DFT results

compound  space group  system  functional  remark  E_vac − EF [eV]  lab value
NiAl  Pm-3m  (210) surface, unreconstructed, vicinal to (110), second lowest-energy edge termination in PBEsol at midway chemical potentials, whose least coordinated atom is Ni with 8 neighbours, with 0.5 fewer Al atoms per period than the crystal and its terraces would have  r2SCAN+rVV10 on rescaled PBEsol geometries  not checked against measurements  4.66  NiAl (CsCl structure (B2), Pm-3m): work function = 4.81 eV ((110) face, photoemission low-energy cutoff)